Calculated properties

A15 Mo3Al (Pm-3n) / PBE / density of states within about 0.4 eV of the Fermi level 0.441 states/eV per atom
LuNi2Ge2 (I4/mmm) / AM05 / density of states within about 0.2 eV of the Fermi level 0.646 states/eV per atom
Ga2AlAs3 (Cm) / r²SCAN / lattice constant a 6.943 Å / lattice constant b 12.03 Å / lattice constant c 4.014 Å
TiSiC2 (P6_3mc), (11-20)-oriented surface, 4.8 Å film / RPBE (remark: doubtful: it includes the strain energy of another functional's geometry) / surface energy 1.89 J/m²
Sc4AlN5 (C2/m), (100)-oriented surface, 13.5 Å film / r²SCAN (remark: doubtful: it includes the strain energy of another functional's geometry) / surface energy 3.80 J/m²
La2CdSnO6 (P2_1/c), (001)-oriented surface, 9.0 Å film / PBE (remark: doubtful: it includes the strain energy of another functional's geometry) / surface energy 0.87 J/m²
TiNi2Al3 (P-3m1), (10-10)-oriented surface, 9.7 Å film / LDA / density of states within about 0.2 eV of the Fermi level 0.727 states/eV per atom
LiFeP (P4/nmm), (100)-oriented surface, 5.5 Å film / PBEsol (remark: doubtful: it includes the strain energy of another functional's geometry) / surface energy 1.85 J/m²
TiMoCu2 (Pmn21) / PBE / density of states within about 0.2 eV of the Fermi level 1.125 states/eV per atom
antifluorite dilithium selenide (Fm-3m), Se-site Cl, 1 in 16 / r²SCAN / substitution energy 1.59 eV
Sn3SiGe4 (P-43m) / LDA / formation energy 0.06 eV per atom
TaRuNiAl (P4mm), (110)-oriented surface, 8.4 Å film / WC / work function 4.50 eV
hcp Y (P63/mmc), (10-11) surface, 10.9 Å film / r²SCAN / density of states within about 0.2 eV of the Fermi level 2.007 states/eV per atom
rock-salt zinc(II) oxide (Fm-3m), (001)-oriented surface, 12.8 Å film / HSE06@PBE / electron affinity 3.99 eV [lab value: ZnO (P63mc): electron affinity = 4.3 eV (quoted as conduction band energy)]
SnGeS2 (Pmc2_1), freestanding sheet, 4 layers / PBEsol (remark: doubtful) / ionization potential 5.06 eV
Gd2Bi4O8ICl (I4/mmm) / MACE-MPA-0 (machine-learned potential) / shear modulus (Hill average) 29.83 GPa / Young's modulus (Hill average) 78.37 GPa / highest zone-centre vibration of the computed cell 516.9 cm⁻¹ / energy of mixing from GdBi2O4I and GdBi2O4Cl in the P4/mmm structure 3.386 meV/atom
Mn2BiAs (P-6m2) / PBEsol / lattice constant a 3.791 Å / lattice constant c 5.827 Å / density 9.015 g/cm³ / mean distance to the nearest neighbour 2.581 Å / shortest distance between two atoms 2.528 Å
TaSiC2 (P3m1), neutral Si-on-C antisite (site 5 of 6), 36-atom cell, from the pure elements / PBEsol / formation energy 1.99 eV
Ni4GeSi3 (Pmm2) / PBEsol / density of states within about 0.4 eV of the Fermi level 0.314 states/eV per atom
BaGe3 (P63/mmc), (10-11) surface, 3.8 Å film / PBE (remark: doubtful: it includes the strain energy of another functional's geometry) / surface energy 0.47 J/m²
alpha-quartz SiO2 (P3121), (0001) surface, 5.5 Å film / PBEsol / calculated band gap 3.47 eV [lab value: bulk SiO2 (quartz, P3121): band gap = 9.0 eV (approximate)]
beta-gallia / MACE-MPA-0+D3(BJ) (machine-learned potential) / volume 10.7 Å³ per atom [lab value: volume = 10.44 Å³/atom (273 K, diffraction)]
rock-salt lead(II) selenide (Fm-3m), (110)-oriented surface, 13.1 Å film / LAK / ionization potential 4.90 eV
cubic BaSnO3 (Pm-3m) / rigid-ion Morse (force field) / shear modulus (Hill average) 92.23 GPa / Young's modulus (Hill average) 230.7 GPa / elastic constant C11 267.3 GPa / elastic constant C12 97.52 GPa / elastic constant C44 97.49 GPa / Poisson's ratio (Hill average) 0.251 [lab value: shear modulus = 99.9 GPa (cubic, ceramic), Young's modulus = 244 GPa (ceramic, 298 K, 95% dense), Poisson's ratio = 0.221 (polycrystal, 95% dense, ultrasonic pulse-echo)]
HfZrC2 (R-3m), (11-20) surface, 8.2 Å film / PBEsol / surface energy 3.71 J/m²
InGa4YN6 (P3m1), O substituting for N (site 3 of 6), 1 in 18 / PBEsol / lattice constant a 3.338 Å / lattice constant c 16.37 Å / mean distance from the doped site to its 4 nearest neighbours 2.133 Å / change in volume per atom 0.962 %
zirconium silicon sulfide (P4/nmm), S-site O, 1 in 8 / r²SCAN / substitution energy -0.98 eV
BaSrZr2O6 (Fm-3m) / HSE06@PBE / calculated band gap 5.11 eV
TaWMo (P3m1), (11-20)-oriented surface, 4.5 Å film / PBE / density of states within about 0.2 eV of the Fermi level 1.221 states/eV per atom
ZrSeTe (P-3m1), Se-site As, 1 in 8 / LDA / density of states within about 0.4 eV of the Fermi level 0.281 states/eV per atom
hexagonal Pd2As, (10-10)-oriented surface, 5.8 Å film / PBEsol / surface energy 1.11 J/m²
Li8SO3 (Pm-3m) / PBE / mean electronic relative permittivity 3.306